First-principles data

With optB88-vdW, we obtain for NbNF (Cmmm) a density of states within about 0.2 eV of the Fermi level of 0.515 states/eV per atom.

With revPBE, we obtain for tetragonal Bi2TiAlO6 (P4/mmm, tetragonal) a density of states within about 0.2 eV of the Fermi level of 0.330 states/eV per atom.

Calculations on an isolated sheet of ordered InSe0.5S0.5 with HSE06 yield a calculated smallest direct gap of 2.454 eV.

With vdW-DF2, we obtain for rhombohedral V2Se2Te (R3m, rhombohedral) a density of states within about 0.2 eV of the Fermi level of 1.208 states/eV per atom, a spin polarisation near the Fermi level of 94.82 % and a largest spin moment on one atom of 2.287 μB.

Calculations on InScAs4N6 (P3m1) with PBEsol yield a density of states within about 0.4 eV of the Fermi level of 0.153 states/eV per atom.

In experiments on unstrained SiC (8-layer polytype, P63mc), the volume is 10.34 Å³/atom (diffraction). With GFN1-xTB (tight binding), we obtain for 8H-silicon carbide (P63mc, hexagonal) (ε_biax = +1.6% in the (0001) plane) a volume of 11.6 Å³ per atom.

With PBEsol, we obtain for monoclinic FePt3Ni2 (P2/m, monoclinic) (ε_biax = -1.6% in the (001) plane) a net moment of 0.84 μB per atom.

With TPSS, we obtain for orthorhombic HfZr2GeO8 (Amm2, orthorhombic) (at a pressure of 4.5 GPa) a calculated band gap of 2.87 eV.

With r²SCAN+D3(BJ), we obtain for AuCuSn2 (P-3m1) (+3.6% uniaxial strain along [0001]) a density of states within about 0.2 eV of the Fermi level of 0.313 states/eV per atom and a mean Fermi velocity of 11.89 10⁵ m/s.

With PET-MAD-S 1.6 (machine-learned potential), we obtain for rhombohedral In6AlP7 (R3m, rhombohedral) (remark: without LO-TO splitting) a top optical phonon of 438 cm⁻¹.

Calculations on FeSbTe4 (P2/m) (+3.6% shear strain between [010] and [001]) with LDA yield a density of states within about 0.2 eV of the Fermi level of 0.625 states/eV per atom.

With PBE+D3(BJ), we obtain for trigonal InGa5Al2Te8 (P3m1, trigonal) (remark: doubtful: the gap is so narrow that the bands may be inverted) a mean electron mass of 0.34 electron masses.

With PBEsol, we obtain for cubic NbRh3 (Pm-3m, cubic) (remark: without LO-TO splitting) a top optical phonon of 221 cm⁻¹.

With SevenNet-l3i5 (machine-learned potential), we obtain for cubic RbSbP2 (Fd-3m, cubic) a shear modulus (Hill average) of 23.67 GPa, a Young's modulus (Hill average) of 66.45 GPa, an elastic constant C11 of 132.3 GPa, an elastic constant C12 of 106.2 GPa and an elastic constant C44 of 35.25 GPa.

Calculations on orthorhombic HfSi2O6 (C222, orthorhombic) with revPBE yield a volume of 17.4 Å³ per atom.

With LDA+U, we obtain for Ti2N2O (Cmc21) (-1% uniaxial strain along [100]) (remark: doubtful: the k-points may have missed a band edge, or a crossing of bands) a mean electron mass of 0.86 electron masses.